formula & symmetry & system & functional & remark & result & expt. \\
\hline
CrRh$_{3}$ & Pm$\bar{3}$m, cubic & - & PBEsol+SOC & - & average DOS within approximately ±0.2 eV of the Fermi level 0.920 states/eV per atom; highest spin moment of any atom 1.674 μB; largest magnitude of the atomic orbital moment μ$_{L}$ 0.019 μB & - \\
phi-AgIn2 & I4/mcm & +1% uniaxial strain along [110] & vdW-DF3-opt1 & - & average DOS within approximately ±0.2 eV of the Fermi level 0.406 states/eV per atom & - \\
Zr2CoGe2 & C2/m & at 10 GPa & DFT (r2SCAN) & - & average DOS within approximately ±0.2 eV of the Fermi level 0.535 states/eV per atom & - \\
Si$_{7}$C & Pm, monoclinic & at 10 GPa & DFT-LDA & - & average DOS within approximately ±0.2 eV of the Fermi level 0.107 states/eV per atom & - \\
YNi$_{4}$SnAl$_{2}$ & R$\bar{3}$m, rhombohedral & - & DFT (PBEsol) & - & average DOS within approximately ±0.2 eV of the Fermi level 0.635 states/eV per atom; isotropic shear modulus μ (Hill approximation) 42.39 GPa; polycrystalline Young's modulus (Hill) 112.1 GPa; C$_{11}$ 207.0 GPa; C$_{12}$ 92.81 GPa; C$_{13}$ 73.71 GPa & - \\
Fe$_{3}$N & P$\bar{6}$m2, hexagonal & - & DFT-LDA & - & average DOS within approximately ±0.2 eV of the Fermi level 1.342 states/eV per atom; mean Fermi velocity ⟨v$_{F}$⟩ 2.036 10⁵ m/s; DOS spin polarization near E$_{F}$ 35.14 %; highest spin moment of any atom 1.774 μB & Fe3N (P6322): ordered moment 2.2 μB (powder, for Fe, 4.2 K, time-of-flight neutron diffraction) \\
orthorhombic Ti$_{3}$Sn & - & - & optPBE-vdW & - & average DOS within approximately ±0.2 eV of the Fermi level 0.980 states/eV per atom & - \\
ErAuZn$_{4}$ & F$\bar{4}$3m, cubic & - & DFT (PBEsol) & doubtful & average DOS within approximately ±0.2 eV of the Fermi level 1.625 states/eV per atom; DOS spin polarization near E$_{F}$ -68.43 % & - \\
BaMn$_{2}$PSb & I4mm, tetragonal & on the lattice of BaMn2PAs & DFT (PBEsol) & - & average DOS within approximately ±0.2 eV of the Fermi level 0.660 states/eV per atom; DOS spin polarization near E$_{F}$ -18.32 %; highest spin moment of any atom 1.674 μB; magnetocrystalline anisotropy energy E$_{MCA}$ (positive favors an easy axis) 0.159 meV atom⁻¹; K$_{MCA}$ (> 0 for an easy axis) 1.372 MJ/m³; atomic orbital magnetic moment (most magnetic element) 0.032 μB & - \\
Cu$_{2}$NiAl$_{3}$ & P4/mmm, tetragonal & on the lattice of Ru2NiAl3 & DFT-LDA & - & average DOS within approximately ±0.2 eV of the Fermi level 0.213 states/eV per atom & - \\
Zn$_{2}$GaMg & Pmma, orthorhombic & +2% uniaxial strain along [001] & hybrid DFT (HSE06) & - & average DOS within approximately ±0.2 eV of the Fermi level 0.278 states/eV per atom; strain energy per atom 2.237 meV atom⁻¹; axial stress under uniaxial loading (tensile positive) 2.079 GPa & - \\
Mn$_{4}$N & Pm$\bar{3}$m, cubic & - & hybrid DFT (HSE06) & - & average DOS within approximately ±0.2 eV of the Fermi level 0.528 states/eV per atom; DOS spin polarization near E$_{F}$ -7.00 %; highest spin moment of any atom 3.905 μB & ordered moment 0.9 μB (for Mn, face-centre Mn site, antiparallel to corner Mn) \\
NpFe2Si2 & I4/mmm & +3% biaxial strain in the (001) plane & LDA (VWN) & - & average DOS within approximately ±0.2 eV of the Fermi level 2.320 states/eV per atom; DOS spin polarization near E$_{F}$ 73.78 %; highest spin moment of any atom 3.082 μB & - \\
HfTiNbSn & P4mm & +0.8% biaxial strain in the (001) plane & r2SCAN+SOC & - & average DOS within approximately ±0.2 eV of the Fermi level 0.662 states/eV per atom; mean Fermi velocity ⟨v$_{F}$⟩ 3.789 10⁵ m/s; strain energy per atom 1.546 meV atom⁻¹; mean in-plane stress σ$_{∥}$ (positive = tensile) 1.560 GPa & - \\
La$_{2}$Co$_{2}$Si & R$\bar{3}$m, rhombohedral & - & DFT (PBEsol) & - & average DOS within approximately ±0.2 eV of the Fermi level 1.115 states/eV per atom & - \\
TiBiO$_{3}$ & Pm$\bar{3}$m, cubic & - & TASK & - & average DOS within approximately ±0.2 eV of the Fermi level 0.508 states/eV per atom & - \\